First-principles data

PBEsol predicts that CuInW2O8 (C2/c, No. 15) (+1.2% biaxial strain parallel to (100)) has a calculated smallest direct gap of 0.703 eV.
r2SCAN gives Lu4RuAuAg2 (R-3m, No. 166) (remark: doubtful: it includes the strain energy of another functional's geometry) an energy of formation of -0.6 eV per atom.
PBEsol predicts that Hf2Ti2CN3 (Cm, No. 8) (-0.8% biaxial strain parallel to (001)) has a density of states within about 0.2 eV of the Fermi level of 0.350 states/eV per atom.
HSE06@PBE gives beta-germanium nitride a calculated band gap of 3.3 eV.
PBE predicts that Cr3SnN (R-3m, No. 166) (-1% biaxial strain parallel to (11-20)) has a volume of 12 Å³ per atom.
r2SCAN+rVV10 gives NiBN2 (P-6m2, No. 187) (remark: doubtful) a mean Fermi velocity of 3.729 10⁵ m/s.
PBE gives W2MoO9 (Cmmm) (remark: doubtful: the gap is so narrow that the bands may be inverted) a mean electron mass of 0.24 electron masses.
r2SCAN gives WMoP3As (Cm, No. 8) an energy of formation of -0.4 eV per atom.
In the lab, SnO2 (Pbcn) shows a band gap of 3.74 eV (film, optical transmission). HSE03 gives columbite-type tin dioxide (uniaxial strain ε = -0.75% along [100]) a calculated smallest direct gap of 2.861 eV.
WC predicts that Pb2ZrSnO6 (Fm-3m, No. 225) has a mean electron mass of 0.28 electron masses.
SCAN gives HfGeSi2O8 (P2/m, No. 10) a hole mass (harmonic mean over directions) of 1.559 m_e.
In the lab, FePd (CuAu type, P4/mmm) shows an ordered moment of 2.9 μB (for Fe, ordered state). PBEsol gives FePd (iron palladium) (R-3m, No. 166) a density of states within about 0.2 eV of the Fermi level of 0.928 states/eV per atom, a mean Fermi velocity of 3.684 10⁵ m/s, a spin polarisation near the Fermi level of -68.73 % and a largest spin moment on one atom of 2.978 μB.
LDA gives CoRuGeSi (Pmn21) (on the lattice of CoNiGeSi) a calculated band gap of 0.0 eV.
HSE06 gives a 2D sheet of MnNi2Cl6 a largest spin moment on one atom of 4.538 μB.
LDA predicts that NiBrI (R3m, No. 160) (+2% biaxial strain parallel to (0001)) has a net moment of 0.0 μB per atom.
WC gives wurtzite cadmium sulfide (P6_3mc, No. 186) (uniaxial strain ε = -2.4% along [11-20]) an energy relative to the unstrained cell of 2.153 meV/atom and a uniaxial stress, positive in tension of -1.164 GPa.
As measured, unstrained Sr3Ru2O7 (I4/mmm) has a volume of 12.96 Å³/atom (diffraction). PET-OMat-S (machine-learned potential) gives Sr3Ru2O7 (I4/mmm) (-2.25% biaxial strain in the (100) plane) a volume of 13 Å³ per atom.
PET-OMat-S+D3(BJ) (machine-learned potential) predicts that InGa5As3Bi3 (P3m1, No. 156) has a volume of 28 Å³ per atom.
PBEsol predicts that Li2PbO2 (P2_12_12_1, No. 19) has a bulk modulus of 40 GPa.
PBE+D3 gives HgGaSeTe (P-6m2, No. 187) a volume of 32 Å³ per atom.
SevenNet-l3i5 (machine-learned potential) predicts that Pb2Sn2N3F3 (Pmmm, No. 47) (remark: without LO-TO splitting) has a top optical phonon of 804 cm⁻¹.
LDA predicts that NaLaTi2O6 (sodium lanthanum titanate) (Fm-3m, No. 225) (remark: doubtful: it includes the strain energy of another functional's geometry) has an energy of formation of -3.3 eV per atom.
PBEsol predicts that Sr2ZrTiO6 (Amm2, No. 38) (remark: doubtful) has a static permittivity of 74.
PET-MAD-S 1.6 (machine-learned potential) predicts that AuGaTe2 (P3m1, No. 156) (-2% biaxial strain parallel to (0001)) has an energy relative to the unstrained cell of 7.300 meV/atom and a mean in-plane stress, positive in tension of -1.825 GPa.
WC predicts that BaAl2SnO6 (R32, No. 155) (remark: doubtful: the gap is so narrow that the bands may be inverted) has a mean electron mass of 0.18 electron masses.
optB88-vdW predicts that WMoO6 (P4/mmm, No. 123) (under 7.5 GPa) has a volume of 14 Å³ per atom.
PBEsol gives SnSi3O8 (R3m, No. 160) a calculated band gap of 3.3 eV.
PBEsol gives Au3PdCu4Sn4 (Amm2, No. 38) (uniaxial strain ε = -1.5% along [100]) a density of states within about 0.4 eV of the Fermi level of 0.297 states/eV per atom and a uniaxial stress, positive in tension of -2.162 GPa.
PET-MAD-S 1.6 (machine-learned potential) gives Ga2AlSbAs2 (I-4m2) (remark: without LO-TO splitting) a top optical phonon of 361 cm⁻¹.
PBE+D2 gives Mo2S2SeTe (P3m1, No. 156) (uniaxial strain ε = +2% along [0001]) a volume of 21 Å³ per atom.
PBEsol predicts that Co3PdPt3 (R3, No. 146) (with the lattice vectors of Co3PdNi3) has a calculated band gap of 0.0 eV.
PET-OMat-S (machine-learned potential) predicts that In3GaP4 (P-43m, No. 215) has a volume of 25 Å³ per atom.